CaCuNiF6 (space group P4_2nm, No. 102) / r2SCAN+U / cell volume per atom: 12.6 Å³/atom
C6H8K2O8 (space group P2_1/c, No. 14) / r2SCAN+rVV10 / cell volume per atom: 9.4 Å³/atom [experiment: volume = 9.80 Å³/atom (297 K, diffraction)]
Ra2InRuO6 (space group Fm-3m, No. 225) / DFT-r2SCAN / cell volume per atom: 14.4 Å³/atom
MgGa2F6 (space group C2/c) / DFT-r2SCAN / cell volume per atom: 14.8 Å³/atom
KTl3In2Cl6 (space group C2/m, No. 12) / r2SCAN+rVV10 / cell volume per atom: 31.6 Å³/atom
AuNbF10 (space group P-1, No. 2) / r2SCAN+rVV10 / cell volume per atom: 14.3 Å³/atom
RbAs (space group P2_12_12_1, No. 19) / r2SCAN+rVV10 / cell volume per atom: 33.8 Å³/atom [experiment: volume = 34.27 Å³/atom (diffraction)]
Ca3Mg7Ir4 (space group C2/m, No. 12) / DFT-r2SCAN / cell volume per atom: 20.6 Å³/atom